DFT results

With LDA, we obtain for La2CuAu3Pb4 (space group #115) (same cell size and shape as La2CuAu3Sn4) (remark: doubtful) a DOS near E_F (about ±0.2 eV) of 0.363 states/eV per atom.
Calculations on Ba2IrO6 (space group Fm-3m) (+4.5% biaxial strain in the (110) plane) with vdW-DF2 yield a DOS near E_F (about ±0.2 eV) of 0.670 states/eV per atom.
With PBEsol, we obtain for Cd2PtSSe2 (space group #164) a DOS near E_F (about ±0.2 eV) of 0.308 states/eV per atom.
With GAM, we obtain for SrAuO2 (space group #65) a DOS near E_F (about ±0.2 eV) of 0.141 states/eV per atom.
Calculations on Hf2CS MAX phase (space group #194) (biaxially strained by -2% in the (0001) plane) with r2SCAN yield a DOS near E_F (about ±0.2 eV) of 0.161 states/eV per atom, a strain energy of 13.92 meV atom⁻¹ and a mean in-plane stress (negative in compression) of -7.763 GPa.
Calculations on TaW6Cu (space group #123) with rev-vdW-DF2 yield a DOS near E_F (about ±0.2 eV) of 0.622 states/eV per atom.
With HSE06, we obtain for Hf2NbSn (space group #63) a DOS near E_F (about ±0.2 eV) of 0.608 states/eV per atom.
With PBEsol, we obtain for AlB2-type CrB2 a DOS near E_F (about ±0.2 eV) of 0.865 states/eV per atom, an average v_F of 2.686 10⁵ m/s, a spin polarization around the Fermi energy of 56.85 %, a max. atomic spin moment m_s of 0.556 Bohr magnetons, a MAE (positive for easy axis) of 0.019 meV atom⁻¹ and a magnetocrystalline anisotropy energy per unit volume (positive values favor an easy axis) of 0.416 MJ/m³. Experimentally, it has an ordered moment of 0.5 μB (hexagonal C32 (AlB2-type), single crystal, for Cr, neutron scattering).
Calculations on WNb (space group Cmm2) with r2SCAN yield a DOS near E_F (about ±0.2 eV) of 0.673 states/eV per atom.
With r2SCAN, we obtain for Ta3Zr2Fe2 (space group #12) (+2.4% (001) biaxial strain, out-of-plane dimension fixed) a DOS near E_F (about ±0.2 eV) of 0.924 states/eV per atom, a strain energy of 20.82 meV atom⁻¹ and a mean in-plane stress (negative in compression) of 7.330 GPa.
With PBEsol, we obtain for Mn2Pd3Ni (space group #12) (ε_[010] = -2.4%, uniaxial) a DOS near E_F (about ±0.2 eV) of 0.730 states/eV per atom, a spin polarization around the Fermi energy of -11.13 %, a max. atomic spin moment m_s of 3.702 Bohr magnetons, a strain energy of 2.978 meV atom⁻¹ and a uniaxial tensile stress (negative in compression) of -2.739 GPa.
Calculations on Ag5Al2 (space group #139) (at 2.5 GPa) with HSE06 yield a DOS near E_F (about ±0.2 eV) of 0.203 states/eV per atom.
With vdW-DF-C09, we obtain for Pb2Ti2O5 (space group #47) a DOS near E_F (about ±0.2 eV) of 0.309 states/eV per atom.
Calculations on Ba3Ge2Si2 (space group #71) (at 1.5 GPa) with r2SCAN yield a DOS near E_F (about ±0.2 eV) of 0.491 states/eV per atom.
With PBEsol, we obtain for ScIr2In (space group #225) a DOS near E_F (about ±0.2 eV) of 0.200 states/eV per atom and an average v_F of 4.177 10⁵ m/s.
Calculations on CuAl8 (space group I4/mmm) (+1% biaxial strain in the (001) plane) with r2SCAN+rVV10 yield a DOS near E_F (about ±0.2 eV) of 0.309 states/eV per atom, a strain energy of 2.092 meV atom⁻¹ and a mean in-plane stress (negative in compression) of 2.125 GPa.
Calculations on ScPt2Cd (space group P4/mmm) with r2SCAN+SOC yield a DOS near E_F (about ±0.2 eV) of 0.512 states/eV per atom and an average v_F of 4.350 10⁵ m/s.
Calculations on ZrSc3N4 (space group #221) with LDA yield a DOS near E_F (about ±0.2 eV) of 0.146 states/eV per atom.
With LDA, we obtain for YCo2In (space group #194) a DOS near E_F (about ±0.2 eV) of 1.318 states/eV per atom, a spin polarization around the Fermi energy of -50.34 % and a max. atomic spin moment m_s of 0.839 Bohr magnetons.
Calculations on Mn4NiC2As (space group #187) with HSE06 yield a DOS near E_F (about ±0.2 eV) of 0.225 states/eV per atom, a spin polarization around the Fermi energy of 22.10 % and a max. atomic spin moment m_s of 3.510 Bohr magnetons.
With r2SCAN, we obtain for LaRu2FeO6 (space group #146) (+2.4% (0001) biaxial strain, out-of-plane dimension fixed) a DOS near E_F (about ±0.2 eV) of 0.441 states/eV per atom, a spin polarization around the Fermi energy of -99.85 %, a max. atomic spin moment m_s of 3.935 Bohr magnetons, a strain energy of 18.82 meV atom⁻¹ and a mean in-plane stress (negative in compression) of 10.56 GPa.
Calculations on PbSnZn2Te4 (space group #12) (same cell size and shape as CdSnZn2Te4) with BLYP yield a DOS near E_F (about ±0.2 eV) of 0.245 states/eV per atom.
Calculations on InGe2Te3 (space group #71) with HSE06 yield a DOS near E_F (about ±0.2 eV) of 0.301 states/eV per atom.
With r2SCAN, we obtain for CaAg6Sb2 (space group #123) a DOS near E_F (about ±0.2 eV) of 0.312 states/eV per atom, a second-order elastic constant C12 of 40.15 GPa and a second-order elastic constant C13 of 60.59 GPa.